Stillinger-Weber (force field) predicts that CdZn4S5 (P3m1) (+2% biaxial strain in the (0001) plane) has a V/N of 21.2 A^3/atom. PBE gives rock-salt TiN (Fm-3m, no. 225) (+0.75% biaxial strain in the (001) plane) a V/N of 9.7 A^3/atom. In the lab, unstrained TiN (Fm-3m) shows a volume of 9.51 Å³/atom (diffraction). GFN1-xTB (tight binding) predicts that CoNi3Si8 (C2/m, no. 12) (-2% biaxial strain in the (100) plane) has a V/N of 14.4 A^3/atom. RPBE gives TaNbN2 (Pmma, no. 51) a V/N of 11.0 A^3/atom. PBE predicts that B1 ZrN has a V/N of 12.0 A^3/atom. Experimentally, it has a volume of 11.99 Å³/atom (diffraction). r2SCAN gives RhPb2 (I4/mcm, no. 140) a V/N of 22.2 A^3/atom. Experiment gives RhPb2 (I4/mcm) a volume of 21.64 Å³/atom (diffraction). PW91 gives B1 MgO (+0.75% uniaxial strain along [110]) a V/N of 9.8 A^3/atom. In experiments on unstrained MgO (Fm-3m), the volume is 9.35 Å³/atom (300 K, diffraction). LDA gives GeSe (P6_3mc, no. 186) a V/N of 26.5 A^3/atom. When GeSe (Pnma) is measured, the volume is 22.91 Å³/atom (diffraction). PET-OMAD-S (machine-learned potential) gives GaBP2 (R3m, no. 160) (+1% biaxial strain in the (0001) plane) a V/N of 15.8 A^3/atom. PBE predicts that Lu3Co2Si3 (Cmcm, no. 63) has a V/N of 17.1 A^3/atom. PBEsol predicts that LaRu3Pb2 (P6/mmm, no. 191) (at 3 GPa) has a V/N of 20.1 A^3/atom. SevenNet-l3i5 (machine-learned potential) gives RuCo (Pm, no. 6) a V/N of 12.4 A^3/atom.